r2SCAN+D3(BJ) predicts that PtSnS₂TeSe (C2/m, #12) (+2.4% [010] uniaxial strain) (remark: without LO-TO splitting) has a highest zone-center phonon of 312 cm-1.
DFT-LDA predicts that O (Cmcm) (at 3 GPa) (remark: without LO-TO splitting) has a highest zone-center phonon of 1615 cm-1.
r2SCAN meta-GGA predicts that AlAgPdHf (F4̄3m, #216) (at 10 GPa) (remark: without LO-TO splitting) has a highest zone-center phonon of 257 cm-1.
HSE06 hybrid DFT predicts that chalcopyrite silver gallium sulfide (I4̄2d, #122) (+1.5% [001] uniaxial strain) (remark: without LO-TO splitting) has a highest zone-center phonon of 359 cm-1. As measured, unstrained AgGaS2 (I-42d) has a highest zone-centre phonon of 368.3 cm⁻¹ (E(TO) mode).
HISS gives BaNiZnAl2 (I4mm) (remark: without LO-TO splitting) a highest zone-center phonon of 278 cm-1.
r2SCAN meta-GGA predicts that Al₂Fe₂La₂C (C2/m, #12) ((001)-plane biaxial strain: -0.8%) (remark: without LO-TO splitting) has a highest zone-center phonon of 828 cm-1.
PET-OMAD-S (machine-learned potential) predicts that Ga₂In₂AsP₃ (P3m1, #156) (remark: without LO-TO splitting) has a highest zone-center phonon of 351 cm-1.
r2SCAN meta-GGA gives Al₂Ru (Fddd, #70) ((001)-plane biaxial strain: -2%) (remark: without LO-TO splitting) a highest zone-center phonon of 485 cm-1.
GGA-PBEsol predicts that purple plague (AuAl₂) (Fm3̄m, #225) ((111)-plane biaxial strain: -0.5%) (remark: without LO-TO splitting) has a highest zone-center phonon of 269 cm-1.
r2SCAN meta-GGA predicts that cesium lead bromide (Cmcm, #63) ((010)-plane biaxial strain: +3.6%) (remark: without LO-TO splitting) has a highest zone-center phonon of 132 cm-1.
GGA-PBEsol predicts that Cs2SrCdCl6 (Fm-3m) (+1.6% biaxial strain in the (110) plane, other dimensions held) (remark: without LO-TO splitting) has a highest zone-center phonon of 268 cm-1.
r2SCAN+D3(BJ) predicts that GaInO₃ (Cmc2₁, #36) (-0.75% [100] uniaxial strain) (remark: without LO-TO splitting) has a highest zone-center phonon of 729 cm-1.
r2SCAN meta-GGA predicts that Al₄NPAs₂ (P4̄2m, #111) ((001)-plane biaxial strain: -1%) (remark: without LO-TO splitting) has a highest zone-center phonon of 514 cm-1.
rVV10 predicts that Sb₄Te₃ (R3̄m, #166) (at 1.5 GPa) (remark: without LO-TO splitting) has a highest zone-center phonon of 165 cm-1.
SevenNet-0 (machine-learned potential) predicts that YAg₅Ba₂Se₅S (Cm, #8) (remark: without LO-TO splitting) has a highest zone-center phonon of 209 cm-1.
DFT-LDA gives CdZr₂ (I4/mmm, #139) (remark: without LO-TO splitting) a highest zone-center phonon of 187 cm-1.
GGA-PBEsol gives Cd₂Br₃Cl₃ (C2, #5) (at 1 GPa) (remark: without LO-TO splitting) a highest zone-center phonon of 263 cm-1.
HSE06+D3 gives LuHAt2 (P63/mmc) (at 2 GPa) (remark: without LO-TO splitting) a highest zone-center phonon of 909 cm-1.
r2SCAN meta-GGA predicts that ZnCu₂GeTe₃S (Cm, #8) (remark: without LO-TO splitting) has a highest zone-center phonon of 301 cm-1.
HISS predicts that delafossite copper indium oxide (R3̄m, #166) (+3.6% [112̄0]/[11̄00] shear strain) (remark: without LO-TO splitting) has a highest zone-center phonon of 705 cm-1. As measured, unstrained CuInO2 (3-layer polytype, R-3m) has a highest zone-centre phonon of 678 cm⁻¹ (powder, Raman).
GGA-PBEsol gives A15 V₃Sb (remark: without LO-TO splitting) a highest zone-center phonon of 279 cm-1.
r2SCAN+D4 predicts that CdSbO₂Cl (P2₁/m, #11) (remark: without LO-TO splitting) has a highest zone-center phonon of 620 cm-1.
GGA-PBEsol gives ZnAg₂SiSTe₃ (Cm, #8) (remark: without LO-TO splitting) a highest zone-center phonon of 429 cm-1.
PET-OMAD-S (machine-learned potential) gives Ti₂TaN₃ (Amm2, #38) (remark: without LO-TO splitting) a highest zone-center phonon of 563 cm-1.